First-principles data

Crystal	Symmetry	System	observed	Functional	Result
TiPtAl	P63/mmc	-	-	DFT-r2SCAN	minimum optical phonon frequency ω_min at the Γ point (imaginary modes negative) 87.89 1/cm
La2Sc3In2N7	R3m	with the lattice vectors of Y2Sc3In2N7	-	DFT-r2SCAN	minimum optical phonon frequency ω_min at the Γ point (imaginary modes negative) 52.18 1/cm
MgCu2GeTe4	I-42m	+3% biaxial strain in the (001) plane	-	MACE-MPA-0 (machine-learned potential)	minimum optical phonon frequency ω_min at the Γ point (imaginary modes negative) 49.86 1/cm
ZrTaSn	P4/nmm	-	-	PET-MAD-S 1.6 (machine-learned potential)	minimum optical phonon frequency ω_min at the Γ point (imaginary modes negative) 70.98 1/cm
Hf4RhZn	P4/mmm	-	-	DFT-PBEsol	minimum optical phonon frequency ω_min at the Γ point (imaginary modes negative) 63.04 1/cm
GaS	R-3m	-0.5% uniaxial strain along [0001]	unstrained GaS (P63/mmc): thermal conductivity = 10 W/(m K) (single crystal, in the basal plane, 295 K, steady-state heat flow)	r2SCAN+D3(BJ)	minimum optical phonon frequency ω_min at the Γ point (imaginary modes negative) 83.25 1/cm; isotropic average of the lattice thermal conductivity tensor at 300 K 23.01 W m-1 K-1; basal-plane (⊥ c) lattice thermal conductivity at T = 300 K 33.06 W m-1 K-1; c-axis κ_lat at 300 K 2.926 W m-1 K-1; mean phonon thermal conductivity κph at 300 K, excluding phonon-isotope scattering 24.26 W m-1 K-1
Na3BiS4	I-42m	with the lattice vectors of Ag3BiS4	-	DFT-PBEsol	minimum optical phonon frequency ω_min at the Γ point (imaginary modes negative) -69.13 1/cm
ScKTe2	R3m	-	-	SevenNet-0 (machine-learned potential)	minimum optical phonon frequency ω_min at the Γ point (imaginary modes negative) 51.77 1/cm